{"formula": "double perovskite Ca2FeWO6", "sg": "P21/c", "xc": "r²SCAN", "V/N [A^3/atom]": 11.6}
{"formula": "SrB2O4 (strontium metaborate)", "sg": "C2/c", "xc": "r²SCAN+rVV10", "V/N [A^3/atom]": 12.0, "experiment": "SrB2O4 (Pbcn): volume 12.26 Å³/atom (293 K, diffraction)"}
{"formula": "BaSrZr2O6", "sg": "I-42m", "xc": "HSE", "V/N [A^3/atom]": 14.3}
{"formula": "Mg (magnesium metal)", "sg": "Pm-3n", "xc": "r²SCAN", "V/N [A^3/atom]": 23.1, "experiment": "Mg (P63/mmc): volume 23.79 Å³/atom (diffraction)"}
{"formula": "Y2Cu6Be9Al2", "sg": "R-3m", "xc": "GGA-PBE", "V/N [A^3/atom]": 12.1}
{"formula": "NaBeP", "sg": "P6_3/mmc", "xc": "r²SCANh", "V/N [A^3/atom]": 17.0}
{"formula": "FeSn2F6", "sg": "C2", "xc": "r²SCAN+U", "V/N [A^3/atom]": 16.3}
{"formula": "LiInF4", "sg": "I4_1/a", "xc": "r²SCAN", "V/N [A^3/atom]": 10.9, "experiment": "LiInF4 (Pbcn): volume 11.54 Å³/atom (diffraction)"}
{"formula": "MoCl2F", "sg": "C2/m", "xc": "r²SCAN+rVV10", "V/N [A^3/atom]": 20.0}
{"formula": "NaInI4 (sodium tetraiodoindate)", "sg": "F222", "xc": "GGA-PBE", "V/N [A^3/atom]": 94.2, "experiment": "NaInI4 (P21/c): volume 42.34 Å³/atom (diffraction)"}
{"formula": "LiY2F7", "sg": "P4/mbm", "xc": "GGA-PBE", "V/N [A^3/atom]": 16.6}
{"formula": "CdCl2-type NiBr2", "sg": "R-3m", "xc": "r²SCAN", "V/N [A^3/atom]": 24.7, "experiment": "volume 24.21 Å³/atom (diffraction)"}
{"formula": "γ-gallium", "sg": "Cmcm", "xc": "GGA-PBE", "V/N [A^3/atom]": 19.2, "experiment": "volume 18.63 Å³/atom (220 K, diffraction)"}
{"formula": "Mn2OCl2", "sg": "I4/mmm", "xc": "r²SCAN+U", "V/N [A^3/atom]": 19.8}
{"formula": "RbK5O3", "sg": "I-4m2", "xc": "r²SCAN", "V/N [A^3/atom]": 22.4}
{"formula": "Mn2VF6", "sg": "R3", "xc": "r²SCAN+U", "V/N [A^3/atom]": 13.8}
{"formula": "C7H2NBr3", "sg": "P2_1/m", "xc": "r²SCAN+rVV10", "V/N [A^3/atom]": 16.0, "experiment": "volume 16.62 Å³/atom (173 K, diffraction)"}
{"formula": "CsCu2VSe4", "sg": "P2_1", "xc": "r²SCAN", "V/N [A^3/atom]": 26.7}
{"formula": "TlAg3S2", "sg": "P-3m1", "xc": "HSEsol", "V/N [A^3/atom]": 25.1, "experiment": "TlAg3S2 (Pbcn): volume 21.01 Å³/atom (diffraction)"}
{"formula": "C5H9N3S2", "sg": "P1", "xc": "r²SCAN+D4", "V/N [A^3/atom]": 11.3}
{"formula": "L10 PtZn", "xc": "r²SCAN", "V/N [A^3/atom]": 14.2, "experiment": "volume 14.40 Å³/atom (diffraction)"}
{"formula": "Ba2AuNbO6", "sg": "I4/m", "xc": "HSE", "V/N [A^3/atom]": 14.7}
{"formula": "Gd4IrAu3", "sg": "Im-3m", "xc": "r²SCAN", "V/N [A^3/atom]": 22.8}
{"formula": "trigonal Na3InCl6", "sg": "P-31c", "xc": "GGA-PBE", "V/N [A^3/atom]": 26.9}